Simulation summary

| crystal | space group | functional | remark | result | measured |
|---|---|---|---|---|---|
| Fe2GeSi | P2_1, #4 | DFT (r2SCAN) | - | net moment 0.0 μB per atom | FeSi0.5Ge0.5 (alloy, P213): saturation moment per atom = 0.1 μB (polycrystal, spontaneous moment) |
| LuGdN2 | R-3m, #166 | DFT (PBE) | - | net moment 1.8 μB per atom | - |
| B2AsP | Pna21 | hybrid DFT (HSE06) | - | computed band gap 1.8 eV | - |
| Lu2I3Cl3 | R32, #155 | hybrid DFT (HSE06) | - | computed band gap 4.4 eV | - |
| Rb2SeCl6 | Fm-3m, #225 | DFT (r2SCAN) | - | net moment 0.0 μB per atom | - |
| CaSr2Br6 | Pnma, #62 | DD-r²SCANH with spin-orbit coupling | - | computed band gap 7.1 eV | - |
| Cs2NaInSb2 | Ibam | r²SCAN+rVV10 | - | energy of formation -0.7 eV per atom | - |
| MoSbCl8 | Immm | r²SCAN+U+rVV10 | - | computed band gap 0.3 eV | - |
| NiO | P42/mmc | DFT (PBE) | - | net moment 0.0 μB per atom | - |
| Li4BN5 | P4/mmm, #123 | DFT (r2SCAN) | - | net moment 0.0 μB per atom | - |
| InNaRb2Br6 | Fm-3m, #225 | r²SCAN+rVV10 | - | density 3.98 g/cm³; energy above competing phases 20 meV/atom; cohesive energy 3.01 eV/atom | - |
| In2Ba | Imma, #74 | DFT (r2SCAN) | - | energy of formation -0.7 eV per atom | - |
| rock salt magnesium selenide | - | a fit to the RPA's screening (on r²SCAN's bands) | - | inverse range of the screening 1.23 Å⁻¹ | - |
| Zr2YLa2Si4 | Pc, #7 | DFT (r2SCAN) | - | shear modulus 52 GPa; Young's modulus 130 GPa | - |
| TaMg3O3F5 | Pmm2, #25 | hybrid DFT (HSE06) | - | computed band gap 5.5 eV | - |
| BeNaP | P-6m2, #187 | hybrid DFT (HSE06) | - | computed least direct gap 2.34 eV | - |
| InCuNiMg | F-43m, #216 | DFT (r2SCAN) | - | net moment 0.0 μB per atom | - |
| CsNiCl3 | P63/mmc | DFT (PBE) | - | density 3.52 g/cm³; energy above competing phases -41 meV/atom; cohesive energy 3.21 eV/atom | - |
| NiYSb | P6_3mc, #186 | DFT (PBE) | - | volume 21 Å³ per atom | NiYSb (F-43m): volume = 20.96 Å³/atom (diffraction) |
| elpasolite LuNaCs2F6 | - | DFT (PBE) | - | energy of formation -3.3 eV per atom | - |
| VCrLiO3 | C2/m, #12 | r²SCAN+U | the magnetic order is undecided | largest atomic moment 2.39 μB; magnetisation 0.00 T; lead of parallel spins over the best other order -181 meV per magnetic atom | - |
| SrHfO3 | Pnma | hybrid DFT (HSE06) | - | computed least direct gap 5.87 eV; density 7.64 g/cm³; energy above competing phases -46 meV/atom | density = 7.6 g/cm³ (orthorhombic perovskite); SrHfO3 (Pnma): band gap = 6.1 eV (film, spectroscopic ellipsometry) |
| FeKO | I4/mmm, #139 | DFT (r2SCAN) | - | density 2.97 g/cm³; cohesive energy 3.84 eV/atom | - |
| Tl2CdO4 | Fd-3m | DFT (r2SCAN) | - | mass that the first step gives off as O2 4.1 % | - |